- Ba3Pd2Zn2 (Immm): PET-OMat-S (machine-learned potential) volume 31 Å³ per atom
- CO2 (P42/mnm), under 2 GPa pressure: PET-MAD-S 1.6+D3(BJ) (machine-learned potential) volume 12 Å³ per atom; vs experiment: CO2 (Pa-3) at ambient pressure: volume = 14.82 Å³/atom (150 K, diffraction)
- MnAl (Pm-3m): OFR2 volume 12 Å³ per atom
- CrRh4 (I4/m), -1% biaxial strain in the (001) plane: r2SCAN meta-GGA volume 14 Å³ per atom
- B11 TiAu (P4/nmm), -1.6% uniaxial strain along [001]: r2SCAN meta-GGA volume 17 Å³ per atom; vs experiment: unstrained TiAu (Pm-3m): volume = 17.23 Å³/atom (diffraction)
- fcc Ir (Fm-3m), +1.5% biaxial strain parallel to (110): PET-OMAD-S (machine-learned potential) volume 14 Å³ per atom; vs experiment: unstrained Ir (Fm-3m): volume = 14.15 Å³/atom (diffraction)
- In2AlP2As (P3m1), -0.8% biaxial strain parallel to (0001): PET-OMAD-S (machine-learned potential) volume 24 Å³ per atom
- LuNi3Si2 (P6/mmm): DFT (PBEsol) volume 13 Å³ per atom